Computed values

crystal, space group, functional, remark, result, expt.
Rb2ScHfO3N, Pmm2, r2SCAN+rVV10, -, shear modulus 66 GPa; elastic modulus 167 GPa, -
SbBF8(112) slab, Cmcm, r2SCAN+rVV10, -, specific surface energy 0.13 J m⁻², -
Gd2TaSnC2, P63/mmc, r2SCAN, -, total magnetic moment per atom 0.00 μB/atom, -
Rb2Co3Ni6In6Sn5, R-3m, r2SCAN+rVV10, -, total magnetic moment per atom 0.00 μB/atom, -
Sc5SeS5, C2/m, r2SCAN+rVV10, -, E_f -2.15 eV/atom, -
CaK4I6, R-3c, r2SCAN, -, E_f -1.74 eV/atom, -
Pt2CuTe2, R-3m, r2SCAN, -, mean atomic volume 19.9 Å^3/atom, -
γ-Si3N4, -, r2SCAN, -, mean atomic volume 8.2 Å^3/atom, "Si3N4 (P63/m): volume = 10.39 Å³/atom (200 K, diffraction)"
SnGa4S7, Pc, r2SCAN, -, mean atomic volume 23.5 Å^3/atom, "volume = 22.91 Å³/atom (293 K, diffraction)"
SnS, P213, DD-RSH-CAM with spin-orbit coupling, -, calculated VBM–CBM gap 2.10 eV, "SnS (orthorhombic, Pnma): band gap = 1.1 eV (approximate)"
Ga2YSrAs3(11-20) slab, P3m1, r2SCAN, "on (11−20), N next to Ga and Y, H to As", r²SCAN co-adsorption energy of adjacent NH3 fragments -1.66 eV, -
Ca2Rb3Cl7, I4/mmm, r2SCAN+rVV10, -, shear modulus 12 GPa; elastic modulus 30 GPa, -
ordered ZnTe0.75Se0.25, P-43m, r2SCAN+rVV10, -, volumetric mass density 5.63 g cm⁻³; energy relative to competing phases 18 meV per atom; crystal binding energy relative to isolated atoms 2.71 eV/atom, -
ZnCuNaTe2, P3m1, SCAN, -, total magnetic moment per atom 0.00 μB/atom, -
Ta2Ti2Al7Ac8Ba2CsO34, P4/mmm, HSE06, -, calculated VBM–CBM gap 3.41 eV, -
WNb11Ga3MnO36, P1, r2SCAN, -, calculated VBM–CBM gap 1.61 eV, -
ordered SnTe0.25Se1.75, R3m, HSE06, -, calculated VBM–CBM gap 0.54 eV, -
RuNb2, P-3m1, r2SCAN, -, mean atomic volume 16.4 Å^3/atom, -
B2AsP, P-4m2, r2SCAN, -, E_f -0.27 eV/atom, -
ordered Hf0.4Zr0.6Ge, R-3m, r2SCAN, -, mean formation energy of a set of vacancies 2.83 eV, -
Pd3Pt3SnSi2, P-6, r2SCAN, -, E_f -0.66 eV/atom, -
GaCsAs4, Pnma, r2SCAN+rVV10, -, volumetric mass density 5.06 g cm⁻³; energy relative to competing phases 10 meV per atom; crystal binding energy relative to isolated atoms 3.09 eV/atom, -
SnSr2SiN4, P21, r2SCAN, -, total magnetic moment per atom 0.00 μB/atom, -
KTi2VSb5, Cmmm, r2SCAN+rVV10, -, Wulff-shape surface energy Σγ_hkl A_hkl/ΣA_hkl 0.47 J m⁻²; area fraction of the dominant facet family in the Wulff shape 54 %; equilibrium crystal shape (ECS) flatness 3.02; elongation ratio of the Wulff shape 1.04; particle sphericity from the Wulff construction 0.76; 5 nm particle formation energy -0.300 eV/atom, -